Sc3CoRh2Pt6 (C2/m), biaxially strained by -2.4% in the (001) plane | PBEsol+DMFT | largest screened d-shell local moment in the paramagnetic phase 1.509 Bohr magnetons | instantaneous d-shell moment (maximum over sites) 1.825 Bohr magnetons | quasiparticle mass renormalisation 2.268
ZnCdH4F8 (F222) | HSE06+BSE | Eb (lowest direct exciton) 1.498 eV | RI at 589 nm (incl. excitons) 1.548
BaMg3Ge8O20 (Pm) | SG4 | strong-absorption onset (α = 10 μm⁻¹) 4.216 eV | R at 589 nm 12.30 % | n(589 nm) 2.080 | Im(ñ) at 589 nm 0.000 | n(193 nm) 2.203 | Im(ñ) at 193 nm 0.616
MgLa3N (Pmmm), -3% (010) biaxial strain, out-of-plane dimension fixed | PET-OMat-S (machine-learned potential) | elastic strain energy 14.37 meV atom⁻¹ | average in-plane stress (tensile positive) -2.812 GPa
BI3 (P63/m), 8 GPa | r2SCAN+D3(BJ) | VRH shear modulus G 24.56 GPa | Young's modulus (Voigt–Reuss–Hill average) 62.82 GPa | elastic modulus C11 95.57 GPa | elastic modulus C12 28.89 GPa | elastic modulus C13 26.67 GPa
Co4IrNiAl6 (P4mm) | DFT (PBEsol) | volume per atom 11.7 A^3/atom
UIr2Si2 (I4/mmm) | DFT (PBEsol) | volume per atom 15.9 A^3/atom [observed: UIr2Si2 (P4/nmm): volume 16.25 Å³/atom (diffraction)]
GaSb, with the lattice vectors of InSb | r2SCAN meta-GGA (remark: doubtful) | Poisson's ratio νH in the Hill approximation 0.015 [observed: unstrained GaSb (sphalerite, F-43m): Poisson's ratio 0.3]
Co2Cu4Al (C2/m) | EAM (force field) (remark: doubtful: it relaxed to a cell whose proportions differ from the given one's by over 8%) | volume per atom 12.3 A^3/atom
Bi3Se4 (R-3m), uniaxial [0001] strain of -2% | r2SCAN+D3(BJ) | unit-cell parameter a 4.341 Å | lattice parameter c 37.00 Å | density 7.778 g cm⁻³ | mean nearest-neighbour distance 2.904 Å | shortest Se nearest-neighbour distance 2.854 Å | distance from selenium to the furthest atom in its first coordination sphere 3.161 Å [observed: unstrained Bi3Se4 (R-3m): a = 4.29, c = 41.1 Å]
SrFeVF7 (C2) | PBE+U | maximum local spin moment 3.780 Bohr magnetons
fluorite-type PbO2, 1.5 GPa | HSE06 hybrid DFT | volume per atom 12.1 A^3/atom [observed: PbO2 (P42/mnm) at ambient pressure: volume 13.88 Å³/atom (diffraction)]
BaPbSn2O6 (Amm2), +1% biaxial strain in the (001) plane, other dimensions held | r2SCAN meta-GGA | elastic strain energy 2.641 meV atom⁻¹ | average in-plane stress (tensile positive) 3.320 GPa
C8H2Cl4O4 (C2/m) | BEEF-vdW | direction-averaged hole mass mh (harmonic mean) 3.909 m₀
rocksalt ScSb (Fm-3m) | vdW-DF2 | volume per atom 27.7 A^3/atom [observed: volume 24.87 Å³/atom (diffraction)]
TaCoNi2 (Amm2) | DFT (PBEsol) | density of electronic states g(E) within roughly 0.2 eV on either side of the Fermi level 0.399 states/eV per atom